Calculated properties

LaCoAl6 (space group P4/mmm) was studied in PET-OMat-S (machine-learned potential), where its volume equals 19 Å³ per atom.
Within PET-OMat-S (machine-learned potential), Pb$_3$ZnSeTe$_3$ (space group P3m1, trigonal) is found to have a volume of 40 Å³ per atom.
Within r2SCAN meta-GGA, Sn$_2$Si$_4$C$_3$Ge$_3$ (space group Pmm2, orthorhombic) ((010) in-plane biaxial strain of -1%) is found to have a volume of 17 Å³ per atom.
Within HSE06 hybrid DFT, Mg$_3$Hg$_2$SeTe$_4$ (space group R3m, rhombohedral) ((0001) in-plane biaxial strain of -1%) is found to have a volume of 33 Å³ per atom.
BiN$_2$F$_5$ (space group Immm, orthorhombic) ((100) in-plane biaxial strain of +1.5%) was studied in PET-OMat-S+D3(BJ) (machine-learned potential), where its volume equals 19 Å³ per atom.
Within SevenNet-l3i5 (machine-learned potential), Ti$_6$AgSe$_8$ (space group R$\bar{3}$, rhombohedral) is found to have a volume of 23 Å³ per atom.
Within r2SCAN+SOC, PbHgS$_2$ (space group P4/mmm, tetragonal) is found to have a volume of 24 Å³ per atom.
LaPtGaN (space group P4/nmm, tetragonal) (uniaxially strained by -1.2% along [100]) was studied in PET-OMat-S (machine-learned potential), where its volume equals 18 Å³ per atom.
MnCo2Ni9 (space group P4/mmm) was studied in r2SCAN meta-GGA, where its volume equals 11 Å³ per atom.
Within MACE-MPA-0+D3(BJ) (machine-learned potential), stannite-type Cu$_2$ZnSnS$_4$ (uniaxially strained by +0.75% along [110]) is found to have a volume of 20 Å³ per atom. Experimentally, unstrained Cu2ZnSnS4 (I-4) has a volume of 20.02 Å³/atom (293 K, diffraction).
Within DFT-LDA, Hg$_2$Zn$_2$STe$_3$ (space group R3m, rhombohedral) is found to have a volume of 28 Å³ per atom.
Within DFT (PBEsol), Au$_2$GaSn$_2$ (space group Cmc2$_1$, orthorhombic) (uniaxially strained by +2.4% along [010]) is found to have a volume of 24 Å³ per atom.